AM05 gives Sc<sub>2</sub>RuIr in #123 an average volume per atom of 16.0 Å³ per atom.
SCAN+rVV10 predicts that Li2BaSrSb2 in P-4m2 has an average volume per atom of 35.6 Å³ per atom.
DFT-PBEsol predicts that KBaOH in P4/nmm has an average volume per atom of 21.4 Å³ per atom.
MACE-MPA-0 (machine-learned potential) gives LaCuAl<sub>2</sub>Ga in #107 (+1.5% (001) biaxial strain) an average volume per atom of 19.9 Å³ per atom.
OFR2 predicts that Zn2SnSe4 in I-4 (at 1.5 GPa) has an average volume per atom of 24.1 Å³ per atom.
DFT-r2SCAN gives CdScS<sub>2</sub> in #166 an average volume per atom of 20.2 Å³ per atom.
LDA+U predicts that CuIrS<sub>2</sub> in #11 has an average volume per atom of 17.7 Å³ per atom.
DFT-r2SCAN gives RuNi<sub>2</sub>Al<sub>3</sub> in #123 an average volume per atom of 12.3 Å³ per atom.
DFT-PBEsol predicts that CaInSe2 in P4/mmm has an average volume per atom of 25.1 Å³ per atom.
DFT-PBEsol gives BaLuTe<sub>2</sub> in #166 an average volume per atom of 32.6 Å³ per atom.
PET-OMat-S (machine-learned potential) gives ZrRh2Au in P4/mmm an average volume per atom of 16.3 Å³ per atom.
DFT-PBEsol gives Al<sub>2</sub>BPAs<sub>2</sub> in #156 (P = 6 GPa) an average volume per atom of 17.9 Å³ per atom.
DFT-r2SCAN gives B4CO4 in I-4 (at 10 GPa) an average volume per atom of 6.5 Å³ per atom.
HISS predicts that ordered Sn<sub>0.5</sub>Ge<sub>0.5</sub>Te<sub>1.25</sub>Se<sub>0.75</sub> in #1 (remark: doubtful: it relaxed to a cell whose proportions differ from the given one's by over 8%) has an average volume per atom of 33.8 Å³ per atom.
DFT-HSE06 gives ordered CsCuClI<sub>0.5</sub>Br<sub>0.5</sub> in #38 an average volume per atom of 33.2 Å³ per atom.
TM gives wurtzite BeO an average volume per atom of 6.9 Å³ per atom. Experiment gives it a volume of 6.90 Å³/atom (diffraction).
PET-MAD-S 1.6 (machine-learned potential) predicts that CV<sub>2</sub> in #164 ([11-20] axis strained uniaxially by +2.4%) has an average volume per atom of 10.9 Å³ per atom. In the lab, unstrained CV2 (Pbcn) shows a volume of 10.99 Å³/atom (diffraction).
PET-OMAD-S+D3(BJ) (machine-learned potential) predicts that BaZrAsPO<sub>8</sub> in #8 has an average volume per atom of 15.0 Å³ per atom.
vdW-DF3-opt2 predicts that Cu<sub>3</sub>InC in #221 has an average volume per atom of 12.9 Å³ per atom.
DFT-r2SCAN predicts that Sn2Ge3Si3 in R3m has an average volume per atom of 24.6 Å³ per atom.
PET-OMat-S (machine-learned potential) predicts that ordered Cs<sub>0.5</sub>Rb<sub>1.5</sub>TlAgTe<sub>2</sub> in #6 has an average volume per atom of 40.7 Å³ per atom.
GFN1-xTB (tight binding) gives zinc-blende Si<sub>0.5</sub>Ge<sub>0.5</sub> (-1% (110) biaxial strain) an average volume per atom of 22.9 Å³ per atom.
DFT-HSE06 gives LaYRu2Co2B4 in C222 an average volume per atom of 13.9 Å³ per atom.
DFT (LDA) predicts that SrCaMgS<sub>3</sub> in #15 has an average volume per atom of 21.5 Å³ per atom.